GGA-PBEsol predicts that Ga₂AlP₂Sb (P3m1) has a formation enthalpy of -0.29 eV atom⁻¹. GGA-PBE gives Ti₂Ga (P6₃/mmc) (remark: doubtful: it includes the strain energy of another functional's geometry) a formation enthalpy of -0.40 eV atom⁻¹. When it is measured, the formation enthalpy is -117 kJ/mol (give or take 0.015, by high-temperature direct synthesis calorimetry).